First-principles data

| compound | space group | system | experimental value | method | remark | result |
|---|---|---|---|---|---|---|
| ZrAgZn | P63/mmc | - | - | r2SCAN | - | shear modulus of elasticity 43 GPa; tensile modulus 114 GPa |
| (0001) InSbO3 surface | R-3 | - | - | r²SCAN+rVV10 | - | electron affinity at the semilocal level 3.55 eV; ionization energy (IE) calculated with a semilocal XC functional 4.60 eV |
| Mg2AgGa3 | Cmcm | - | - | r2SCAN | - | calculated VBM–CBM gap 0.0 eV |
| MnTe2 | Pnnm | - | MnTe2 (Pa-3): volume 27.89 Å³/atom (diffraction) | r2SCAN | - | mean atomic volume 29 Å³/atom |
| Mn3CoSi4 | R3 | - | - | r²SCAN+rVV10 | - | crystal elongation from the Wulff construction 1.03; flatness of the minimum-surface-energy crystal shape 1; ⟨γ⟩_Wulff 2.10 J/m²; E_f of a 5 nm nanoparticle -0.182 eV per atom; Wulff crystal sphericity 0.96 |
| UOs2 | P63/mmc | - | - | r2SCAN | - | magnetic moment per atom 0.6 μB/atom |
| (102) NbAu surface | P4/nmm | - | - | r2SCAN | - | γ_surf 1.9 J/m² |
| (110) Li2Ga2GeS6 surface | Fdd2 | - | - | r2SCAN | - | γ_surf 0.7 J/m² |
| ScAl3N4 | Cm | - | - | the RPA on formation and cohesion (on r²SCAN's orbitals) | - | E_f (RPA) -1.56 eV per atom; RPA atomization energy per atom 5.65 eV per atom |
| TaNbC2 | R-3m | - | - | r²SCAN+rVV10 | - | shear modulus of elasticity 227 GPa; tensile modulus 555 GPa |
| SnBi | Fm-3m | - | - | r2SCAN | - | magnetic moment per atom 0.0 μB/atom |
| (20-21) kagome CoSn surface | - | spin polarisation off | - | RPBE | - | γ_surf 1.1 J/m² |
| YBiO3 | R3c | interstitial Al | - | r²SCAN, against HSE06's band edges | - | ionization energy of the deepest defect level, measured from the nearer band edge 1.50 eV |
| BaCaAg | P21/c | - | - | r2SCAN | - | magnetic moment per atom 0.0 μB/atom |
| (210) Ga3AlSb4 surface | P-43m | - | - | r²SCAN+rVV10 | - | γ_surf 0.9 J/m² |
| Sc2Co12Ge7 | P-6 | - | - | r2SCAN | - | E_form -0.2 eV per atom |
| Ca3Al2O6 | R3 | - | - | HSE06 | - | calculated VBM–CBM gap 5.2 eV |
| (101) ZrGeSb surface | P4/nmm | - | - | r2SCAN | on (101), with the saddle 0.77 eV below the gas | ΔE‡_diss from H2O(g) (r²SCAN) 0.00 eV |
| Sc4Sb3Te | P63/mmc | - | - | r²SCAN+rVV10 | - | ⟨γ⟩_Wulff 1.07 J/m²; flatness of the minimum-surface-energy crystal shape 1.047; crystal elongation from the Wulff construction 1; Wulff crystal sphericity 0.96; E_f of a 5 nm nanoparticle -1.002 eV per atom |
| Ca2Y3Te6 | C2/m | - | - | r²SCAN+rVV10 | - | magnetic moment per atom 0.0 μB/atom |
| (102) TaMo2 surface | I4/mmm | - | - | r2SCAN | - | workfunction 4.3 eV |
| Sc3Co2Ge3 | Cmcm | - | - | r2SCAN | - | mass density 5.93 g/cc; formation energy with respect to competing phases 12 meV atom⁻¹; atomization energy per atom 4.87 eV per atom; electronic DOS g(EF) 0.35 per eV per atom |
| (0001) β-YAl3 surface | R-3m | - | - | PBEsol | - | γ_surf 1.4 J/m² |
| PtSnTe | P213 | (100) surface | - | r2SCAN | - | γ_surf 0.8 J/m² |